formula & symmetry & theory & atomic volume [A^3/atom] & measured \\
\hline
La$_{8}$Zn$_{2}$Si & C2/m, #12 & r2SCAN meta-GGA & 30.7 & - \\
Pd$_{8}$Bi$_{4}$S & Pmm2, #25 & r2SCAN meta-GGA & 19.0 & - \\
Sc$_{5}$CoPt$_{4}$ & P4/mmm, #123 & r2SCAN meta-GGA & 17.3 & - \\
TlBiP$_{2}$Se$_{6}$ & P2$_{1}$/c, #14 & r²SCAN+rVV10 & 26.7 & volume = 26.17 Å³/atom (293 K, diffraction) \\
La$_{2}$Cu$_{2}$O$_{5}$ & C2/m, #12 & r²SCAN+U & 14.1 & La2Cu2O5 (Pbam): volume = 12.44 Å³/atom (10 K, diffraction) \\
Y$_{4}$Ni$_{2}$Ag & Cc, #9 & r2SCAN meta-GGA & 23.3 & - \\
BaIrAs$_{2}$ & Cmcm, #63 & r2SCAN meta-GGA & 23.0 & - \\
TiMnCoPt & F-43m, #216 & r2SCAN meta-GGA & 14.2 & - \\